We ran PBE+D3(BJ) on tin(IV) sulfide (space group P6$_3$/mmc, hexagonal) and found that its volume per atom is 22.1 Å^3/atom.
When NiAlCo (space group P3m1) is calculated with PBEsol, the formation enthalpy is -0.14 eV atom⁻¹.
We ran PET-OMAD-S (machine-learned potential) on Ti7TaSiC3 (space group Cm) (remark: without LO-TO splitting) and found that its top zone-centre optical mode is 677 1/cm.
We ran PET-OMAD-S+D3(BJ) (machine-learned potential) on Ga$_2$TeSe (space group P6$_3$mc, hexagonal) and found that its B$_0$ is 37 GPa.
We ran LDA on Hf$_3$CN$_2$ (space group C2/m, monoclinic) (C2/m order with 50% unlike pairs) and found that its volume per atom is 11.5 Å^3/atom.
We ran EAM (force field) on intermetallic TiCuAl$_2$ (space group R3m, rhombohedral) and found that its G$_H$ is 30.99 GPa, its Hill Young's modulus E$_H$ is 82.68 GPa, its elastic modulus C$_{11}$ is 137.5 GPa, its elastic modulus C$_{12}$ is 68.28 GPa, its elastic modulus C$_{13}$ is 50.52 GPa and its elastic modulus C$_{33}$ is 133.8 GPa.
We ran PBE on Li$_2$MnNbO$_4$ (lithium manganese niobium oxide) (space group Imma, orthorhombic) (+0.75% biaxial strain in the (010) plane) and found that its magnetization M is 0.59 μ_B/atom.
We ran PBE on KNi$_2$PBr (space group I4mm, tetragonal) (at 2 GPa) and found that its volume per atom is 19.6 Å^3/atom.
When K$_3$TaO$_8$ (potassium tantalum oxide) (space group I$\bar{4}$2m, tetragonal) (+1.5% biaxial strain in the (001) plane) is calculated with PBEsol, the effective mass of electrons is 1.43 m0.
When NaLuS2 (space group R-3m) is calculated with PBEsol, the volume per atom is 21.2 Å^3/atom. Measurements on it find a volume of 21.49 Å³/atom (293 K, diffraction).
We ran PBEsol on NaLiS$_2$ (sodium lithium sulfide) (space group P6$_3$/mmc, hexagonal) (-0.8% uniaxial strain along [1-100]) and found that its computed minimum direct energy gap is 0.778 eV.
We ran LDA on ReW2O9 (space group P-3m1) (-2% uniaxial strain along [11-20]) and found that its DOS within ~0.4 eV of E$_F$ is 0.136 states/eV per atom, its E$_{strained}$ − E$_{unstrained}$ is 3.928 meV atom⁻¹ and its axial stress under uniaxial loading (tensile positive) is -4.479 GPa.